Task: estimate the DFT-PBE result for Ta2NbMn8Al [P3m1].
Answer: ΔE$_{f}$ -0.2 eV atom⁻¹

Task: estimate the DFT-r2SCAN result for Mg2SiO4 [P-3m1] (started as P-3m1).
Answer: D$_{calc}$ 3.219 g/cm³, mean nearest-neighbour distance 1.767 Å, lattice parameter along the a axis 5.925 Å, cell length c 4.774 Å and closest interatomic contact involving magnesium 2.043 Å
Measurements on Mg2SiO4 (forsterite, Pnma) find a density of 3.21 g/cm³ (given as specific gravity).

Q: What does HSE06@PBE give for B$_{6}$N$_{5}$As [R32]?
A: The calculated band gap E$_{g}$ is 2.3 eV.

Q: What does DFT-PBE give for a two-dimensional structure of InTe (same cell size and shape as InSe)?
A: The mean nearest-neighbour distance is 2.811 Å, the thickness between the outermost atoms is 5.890 Å and the mean distance between the tellurium site and the 3 closest atoms is 2.819 Å.

Q: What does PBE0@PBE give for Y3AlO6 [R3]?
A: The calculated band gap E$_{g}$ is 7.0 eV.

Q: What does DFT-PBEsol give for Cs$_{2}$PdBr$_{4}$ [P4/mmm] (remark: without LO-TO splitting)?
A: The maximum zone-center phonon frequency (no LO-TO splitting) is 252 cm^-1.

Task: estimate the DFT (LDA) result for NaNbO3 [Pm-3m].
Answer: calculated direct band gap 2.377 eV
In experiments on NaNbO3 (Pbcm), the smallest direct gap is 4.45 eV (295 K, spectroscopic ellipsometry).

Task: estimate the DFT-PBEsol result for W2GeSi3 [Amm2] (+1.5% biaxial strain in the (100) plane).
Answer: lattice parameter along the a axis 4.539 Å, length of lattice vector b 4.635 Å, cell length c 8.023 Å, D$_{calc}$ 10.32 g/cm³, mean nearest-neighbour distance 2.620 Å and smallest first-neighbour distance of tungsten 2.608 Å

Task: estimate the DFT-PBE result for TaWMo$_{2}$P$_{4}$ [Cm] (+2% (100) biaxial strain).
Answer: average volume per atom 15 A^3/atom

Q: What does r2SCAN+rVV10 give for AgTaO$_{3}$ [R-3c] (uniaxial strain ∥ [1-100]: +4.5%)?
A: The average volume per atom is 12 A^3/atom.
As measured, unstrained AgTaO3 (R3c) has a volume of 12.10 Å³/atom (diffraction).

Task: estimate the DFT-PBE result for GeHfO$_{3}$ [I4/m] (remark: doubtful).
Answer: harmonic average of the effective mass of holes over crystal directions 1.475 m_0

Q: What does LAK give for Ti2GeO6 [C222] (remark: doubtful: it includes the strain energy of another functional's geometry)?
A: The ΔE$_{f}$ is -2.8 eV atom⁻¹.

Q: What does DFT-PBE give for rock-salt ZrN [Fm-3m]?
A: The lattice parameter along the a axis is 4.596 Å, the D$_{calc}$ is 7.199 g/cm³, the mean nearest-neighbour distance is 2.298 Å, the smallest first-neighbour distance of zirconium is 2.298 Å and the longest Zr bond length in the first coordination shell is 2.298 Å.
Experimentally, ZrN (Fm-3m) has a = 4.567 Å (NaCl type) and a density of 7.3 g/cm³ (cubic, 293 K).

Task: estimate the HSE06@PBE result for α-NaH$_{2}$N (uniaxial strain ∥ [001]: +1.5%).
Answer: calculated band gap E$_{g}$ 3.3 eV

Task: estimate the DFT-PBE result for Hf3ZrO8 [P-4m2] (+1.6% biaxial strain in the (110) plane, other dimensions held).
Answer: calculated direct band gap 4.475 eV

Task: estimate the DFT-PBEsol result for BiAlO$_{3}$ [R3m] (at 5 GPa).
Answer: harmonic average of the effective mass of holes over crystal directions 1.387 m_0